DFT results

We ran LDA on MnSnN2 (P3m1) (-0.75% biaxial strain in the (0001) plane) and found that its calculated band gap is 0.00 eV.

When westerveldite (iron arsenide) is calculated with revPBE, the calculated band gap is 0.00 eV. Measurements on FeAs (Pnma) find a band gap of 0 eV (metallic, no gap).